First-principles data

HSE06@PBE predicts that tetragonal TlInTe2 (I4/mcm) has a calculated electronic band gap of 1.04 eV. As measured, TlInTe2 (I4/mcm) has a band gap of 0.86 eV (indirect).
optB88-vdW+U predicts that rubidium hexafluoromanganate(IV) (Fm3̄m, #225) (+0.8% biaxial strain in the (111) plane) has a calculated electronic band gap of 3.66 eV.
HSE06@PBE predicts that CaMg₂Bi₂ (P3̄m1, #164) (+1% biaxial strain in the (0001) plane) has a calculated electronic band gap of 1.02 eV.
LDA (VWN) gives indium monosulfide (C2/m, #12) (at 1.5 GPa) (remark: doubtful: a label or description may not fit the structure that was computed) a calculated electronic band gap of 0.00 eV. In experiments on InS (orthorhombic, Pnnm) at ambient pressure, the band gap is 1.9 eV.
HSE06@PBE predicts that KSbS2 (R-3m) has a calculated electronic band gap of 1.56 eV. In the lab, KSbS2 (C2/c) shows a band gap of 1.67 eV (polycrystal, 300 K, database entry flagged as not calculated).
GW (G₀W₀@PBE) predicts that anatase-type zirconia has a calculated electronic band gap of 5.65 eV. In the lab, ZrO2 (P21/c) shows a band gap of 5.5 eV.
HSE06@PBE predicts that a 2D form of Ge₃Si₃P₄As₂ has a calculated electronic band gap of 2.28 eV.
PBE+rVV10L gives HfMoCo₄ (F4̄3m, #216) a calculated electronic band gap of 0.00 eV.
DFT (PBEsol) predicts that Sr₂GeTiO₆ (P3̄m1, #164) has a calculated electronic band gap of 2.43 eV.
HSE06 hybrid DFT predicts that hafnium titanate (P2₁2₁2, #18) (+3% shear strain between [100] and [010]) has a calculated electronic band gap of 4.29 eV. As measured, HfTiO4 (orthorhombic, Pbcn) has an optical gap of 3.42 eV (film, as deposited, indirect allowed transition, XPS Hf:Ti 0.48:0.52, optical absorption).
HSE06@PBE predicts that Al₂PAs (R3m, #160) has a calculated electronic band gap of 2.07 eV.
HSEsol gives Ge₂SiC (P6̄m2, #187) (at 1 GPa) a calculated electronic band gap of 0.00 eV.
LAK gives BaSrGe₂S₆ (P6̄m2, #187) (remark: doubtful: so small a gap may close between the k-points) a calculated electronic band gap of 0.08 eV.
DFT (PBEsol) gives TaNbSb2 (P1) (Imm2 order) a calculated electronic band gap of 0.00 eV.
HSE06@PBE predicts that Mg4SnZnO6 (P2/m) (at 2 GPa) has a calculated electronic band gap of 1.47 eV.
HSE06 hybrid DFT gives SiS2-type beryllium chloride (-2% biaxial strain in the (100) plane) a calculated electronic band gap of 7.86 eV.
r2SCANh gives cesium magnesium iodide (P6₃/mmc, #194) (on the lattice of CsMnI3) a calculated electronic band gap of 4.30 eV. As measured, unstrained CsMgI3 (CsNiCl3 type, P63/mmc) has a band gap of 4.8 eV (approximate value).
DFT (PBEsol) gives TaVMoSi₆ (P2, #3) (-1.2% biaxial strain in the (001) plane) a calculated electronic band gap of 0.00 eV.
DFT (PBE) predicts that HfZr₂NbO₈ (R3̄m, #166) (at 5 GPa) has a calculated electronic band gap of 0.00 eV.
DFT (PBE) predicts that Al₃PAsSb (Imm2, #44) has a calculated electronic band gap of 1.15 eV.
r2SCAN+rVV10 predicts that W3MoS8 (P-6m2) has a calculated electronic band gap of 0.92 eV. As measured, Mo0.25W0.75S2 (alloy, P63/mmc) has a band gap of 2.27 eV (1 layer, 300 K, scanning tunnelling spectroscopy).
PBE0 predicts that MgScS₂I (I4̄m2, #119) (+0.75% biaxial strain in the (001) plane) has a calculated electronic band gap of 3.81 eV.
HSEsol gives GeSb₂S₄ (I4̄m2, #119) a calculated electronic band gap of 0.00 eV.
rev-vdW-DF2 predicts that NaCa₂LaTi₄O₁₂ (P4̄2m, #111) has a calculated electronic band gap of 1.86 eV.
HSE06 hybrid DFT predicts that boron phosphide (Fmm2, #42) has a calculated electronic band gap of 0.44 eV. Experiment gives BP (zinc blende, F-43m) a band gap of 2.0 eV.
HSE06@PBE predicts that magnesium oxide (+0.8% biaxial strain in the (111) plane) has a calculated electronic band gap of 6.06 eV. When unstrained MgO (Fm-3m) is measured, the band gap is 7.8 eV (direct).
rev-vdW-DF2 predicts that WTiMo₂Te₈ (Pmm2, #25) (+1.5% uniaxial strain along [100], other dimensions held) has a calculated electronic band gap of 0.00 eV.
RPBE predicts that NaSb (P2₁/c, #14) (-2.4% biaxial strain in the (100) plane) has a calculated electronic band gap of 0.35 eV. Experiment gives unstrained NaSb (P21/c) a band gap of 0.82 eV.
r2SCAN meta-GGA predicts that ScInN2 (P4/mmm) has a calculated electronic band gap of 0.98 eV.
PBE0@PBE gives CsCl-type cesium iodide (Pm3̄m, #221) (at 2 GPa) a calculated electronic band gap of 5.71 eV. As measured, CsI (B2 (CsCl-type), Pm-3m) at ambient pressure has a band gap of 6.3 eV.
DFT (PBEsol) predicts that MnFeNi2 (Pmmm) (-3.6% biaxial strain in the (001) plane, other dimensions held) has a calculated electronic band gap of 0.00 eV.
GFN1-xTB (tight binding) predicts that WMoSe₄ (Pmma, #51) (+1% biaxial strain in the (001) plane) has a calculated electronic band gap of 1.25 eV. As measured, Mo0.5W0.5Se2 (monolayer, P63/mmc) has an optical gap of 1.65 eV (monolayer, 12 K, photoluminescence).